Computed values

formula & symmetry & case & expt. & theory & remark & result \\
\hline
Cs2Sn2Cl5I & Amm2 & +2% biaxial strain in the (001) plane & - & HSE & - & maximum first-shell bond length around cesium 3.969 Å; ε$_{zz}$ (z normal to the (001) plane) -0.903 % \\
orthorhombic Sb$_{2}$ZrO$_{5}$ & Cmc2$_{1}$ & - & - & SevenNet-0 (machine-learned potential) & - & average volume per atom 15.9 A^3/atom \\
tetragonal NbCoIrSi$_{2}$ & I$\bar{4}$m2 & - & - & GGA-PBEsol & without LO-TO splitting & highest phonon wavenumber at q = 0 (without LO–TO splitting) 585 1/cm \\
tetragonal SnSi$_{3}$ & P$\bar{4}$m2 & +3% uniaxial strain along [100], other dimensions held & - & r²SCAN & - & computed E$_{g}$^dir 0.398 eV \\
Lu$_{2}$Zr$_{2}$O$_{7}$ pyrochlore & - & - & - & r²SCAN & - & ΔH$_{f}$ -3.71 eV atom⁻¹ \\
rhombohedral FrInSe$_{2}$ & R$\bar{3}$m & - & - & GGA-PBEsol & - & direction-averaged hole mass m$_{h}$ (harmonic mean) 0.550 m_0; G$_{Hill}$ 17.35 GPa; Young's modulus (Voigt–Reuss–Hill average) 45.23 GPa; single-crystal elastic constant C11 57.89 GPa; single-crystal elastic constant C12 29.06 GPa \\
CaIrO3-type magnesium metasilicate & - & - & MgSiO3 (enstatite, Pbca): band gap 8.8 eV (300 K, normal-incidence specular reflectance) & SCAN & - & computed E$_{g}$^dir 5.953 eV \\
tetragonal Nb$_{3}$Ru$_{4}$Cu & I4/mmm & - & - & optB88-vdW & - & ΔH$_{f}$ -0.20 eV atom⁻¹ \\
tetragonal VMnIn & I4mm & - & - & DFT-LDA & - & average volume per atom 14.0 A^3/atom \\
rhombohedral GaBP$_{2}$ & R3m & -1.5% uniaxial strain along [1-100] & - & HSE06+D3(BJ) & - & computed electronic band gap 0.88 eV \\
orthorhombic Ir$_{4}$Ni & Immm & - & - & mBEEF & - & near-Fermi-level density of states (DOS, window half-width ≈ 0.2 eV) 1.103 states/eV per atom \\
monoclinic CsKAg$_{2}$O$_{4}$ & C2 & - & - & GGA-PBEsol & doubtful & m$_{e}$* 1.75 m_0 \\
orthorhombic NdSeF & Cmme & on the lattice of NdTeF & - & B1WC & - & computed electronic band gap 1.72 eV \\
monoclinic Rb$_{2}$ThPbSeS$_{3}$ & Pm & on the lattice of K2ThPbSeS3 & - & r²SCAN & - & ε$_{s}$ 16.0 \\
Ta5NbC4 & P4/m & - & - & CHGNet 0.3.0 (machine-learned potential) & - & lowest q = 0 optical phonon frequency ν$_{opt}$ (minus sign if imaginary) 33.81 1/cm \\
orthorhombic LuFBr$_{2}$ & Immm & - & - & r2SCAN+D3(BJ) & - & largest normal-mode wavenumber at the simulation cell's Brillouin-zone center 523.0 1/cm \\
tetragonal CuMg$_{2}$GaS$_{4}$ & I$\bar{4}$ & - & - & PBEsol+U & - & m$_{e}$* 0.23 m_0 \\
hexagonal Kr (krypton) & P6$_{3}$/mmc & at 2 GPa & Kr (solid, Fm-3m) at ambient pressure: band gap 11.7 eV (from Wannier series limit, n=2 and 3 lines, optical exciton series) & HSE06+D3 & - & computed electronic band gap 8.85 eV \\
Cd3ZnSe4 & R3m & - & - & DFT-LDA & - & ΔH$_{f}$ -0.55 eV atom⁻¹ \\
Hf2Au2CuZnAl2 & P-4m2 & - & - & GAM & - & ΔH$_{f}$ -0.15 eV atom⁻¹ \\
Rb2SrOsO6 & Fm-3m & on the lattice of K2SrOsO6 & - & MACE-MPA-0 (machine-learned potential) & - & lowest q = 0 optical phonon frequency ν$_{opt}$ (minus sign if imaginary) 37.75 1/cm \\
Sr2IrRuFe2Si4 & C222 & - & - & GGA-PBEsol & - & average volume per atom 16.9 A^3/atom \\
orthorhombic MgGaPO & Pca2$_{1}$ & - & - & r²SCAN & without LO-TO splitting & highest phonon wavenumber at q = 0 (without LO–TO splitting) 467 1/cm \\
monoclinic MgCdZn$_{2}$SeS$_{3}$ & Cm & - & - & r²SCAN & - & average volume per atom 22.5 A^3/atom \\
K2AgPO4 & I-42m & - & - & GGA-PBEsol & - & ε$_{s}$ 6.9 \\
rhombohedral YScAl$_{2}$O$_{6}$ & R$\bar{3}$ & - & - & r²SCAN & - & average volume per atom 11.7 A^3/atom \\
tetragonal Cd$_{4}$SSe$_{3}$ & P$\bar{4}$m2 & - & - & PET-OMAD-S (machine-learned potential) & without LO-TO splitting & highest phonon wavenumber at q = 0 (without LO–TO splitting) 255 1/cm \\
tetragonal PbSr$_{3}$S$_{4}$ & P4/mmm & on the lattice of BaSr3S4 & - & r²SCAN & - & computed E$_{g}$^dir 1.839 eV \\
B1 lead selenide & - & +2.4% biaxial strain in the (110) plane & unstrained PbSe (Fm-3m): band gap 0.26 eV (295 K, optical absorption edge) & HSE & - & computed electronic band gap 0.68 eV \\
tetragonal BaCaNi$_{2}$Si$_{2}$ & P4mm & - & - & HSE & - & ΔH$_{f}$ -0.49 eV atom⁻¹ \\
tetragonal Ta$_{2}$Co & I4/mcm & - & - & HSE & - & lowest q = 0 optical phonon frequency ν$_{opt}$ (minus sign if imaginary) 71.60 1/cm \\
tetragonal GeSiC$_{2}$ & P$\bar{4}$m2 & +2% biaxial strain in the (001) plane & - & PBEsol on HSE06 bands + spin-orbit coupling & - & 300 K electron mobility averaged over x, y and z 945.0 cm²/(V s); out-of-plane electron mobility at 300 K under in-plane strain 1337 cm²/(V s) \\